formula, space group, system, theory, result, experimental value
NbRh, "P2/m, monoclinic", -, r²SCAN+D3(BJ), cell volume per atom 15.4 Å^3/atom, NbRh (P4/mmm): volume 15.38 Å³/atom (diffraction)
HfSnSe2Te2, "P-3m1, trigonal", -3.6% uniaxial strain along [0001], HSE06+D3(BJ), theoretical band gap Eg 0.00 eV, -